Formula, Symmetry, System, Theory, Remark, Highest optical phonon frequency at Γ [cm⁻¹], observed
C3H9In, P4_2/n, at 1.5 GPa, rVV10, without LO-TO splitting, 3104, -
Ba4Al6O12Te, I-43m, -, MACE-MPA-0 (machine-learned potential), without LO-TO splitting, 887, -
C18Br6, Fdd2, at 3 GPa, HSE06+D3(BJ), without LO-TO splitting, 2293, -
LaRuAuGa2, P4/nmm, -, MACE-MPA-0 (machine-learned potential), doubtful: it relaxed to a cell whose proportions differ from the given one's by over 8%; without LO-TO splitting, 250, -
NbPt2Co, P4/mmm, -, HSE, without LO-TO splitting, 187, -
Mn5Fe2Co7, P4/mmm, -, GGA-PBEsol, without LO-TO splitting, 316, -
LiSc2Ni, P4/mmm, -, MACE-MPA-0 (machine-learned potential), without LO-TO splitting, 238, -
CoMnS3, P2_1/m, -, PET-OMat-S (machine-learned potential), without LO-TO splitting, 366, -
Ag4SnBi, F-43m, -, SevenNet-l3i5 (machine-learned potential), without LO-TO splitting, 197, -
BaAlGeH, P3m1, -, GGA-PBEsol, without LO-TO splitting, 1244, "highest zone-centre phonon 1250 cm⁻¹ (powder, infrared and inelastic neutron scattering)"
PdAgF4, C2/m, -, r²SCAN, without LO-TO splitting, 529, -
PbSnSTe, P4/mmm, -, PET-MAD-S 1.6 (machine-learned potential), without LO-TO splitting, 100, -
rock salt InN, Fm-3m, -, LDA, without LO-TO splitting, 285, "InN (F-43m): highest zone-centre phonon 457 cm⁻¹ (film, Raman scattering)"
TaCr2Co5, Cmmm, -, GGA-PBEsol, without LO-TO splitting, 285, -
SrNi2SiGe, I4mm, -, GGA-PBEsol, without LO-TO splitting, 351, -
Ga4AlInN6, Cmmm, "ε_[001] = +1.6%, uniaxial", HSE, without LO-TO splitting, 712, -
NaNbF3, Imma, -, GGA-PBEsol, without LO-TO splitting, 512, -
ZnGa2GeO6, P-3m1, -, BEEF-vdW, without LO-TO splitting, 755, -
ZnSiO3, Ibam, "ε_[001] = -1%, uniaxial", r²SCAN, without LO-TO splitting, 1143, -
CsRbLa2O4, P-6m2, -, SevenNet-l3i5 (machine-learned potential), without LO-TO splitting, 395, -
Bi2PS2, C2/m, -, MACE-MPA-0 (machine-learned potential), without LO-TO splitting, 336, -
Ba5Mg6, P-6m2, -, PET-OMat-S (machine-learned potential), without LO-TO splitting, 229, -
PAt3, R-3, -, rev-vdW-DF2, without LO-TO splitting, 255, -
Mn2Ir3Zn, P4/mmm, -, MACE-MPA-0 (machine-learned potential), not the ground state; without LO-TO splitting, 258, -
Al3PAs2, I-4m2, keeping the Ga3PAs2 lattice, GFN1-xTB (tight binding), without LO-TO splitting, 355, -
HfZrZnCuSn4, Pmm2, -, MACE-MPA-0 (machine-learned potential), without LO-TO splitting, 183, -
Co3Ag2Cu2, Cm, -, MACE-MPA-0 (machine-learned potential), without LO-TO splitting, 221, -
Ni2N, Pbcn, -, SevenNet-0 (machine-learned potential), doubtful: it relaxed to a cell whose proportions differ from the given one's by over 8%; without LO-TO splitting, 433, -
Mo4SiGe, Pmc21, -, GGA-PBEsol, without LO-TO splitting, 356, -
TiNi2In, P4/mmm, -, HSE, without LO-TO splitting, 286, -
Na2HgGeS4, I-42m, -, GGA-PBEsol, without LO-TO splitting, 390, -
CSe2, P4_2/mnm, at 4.5 GPa, optB88-vdW, without LO-TO splitting, 1242, -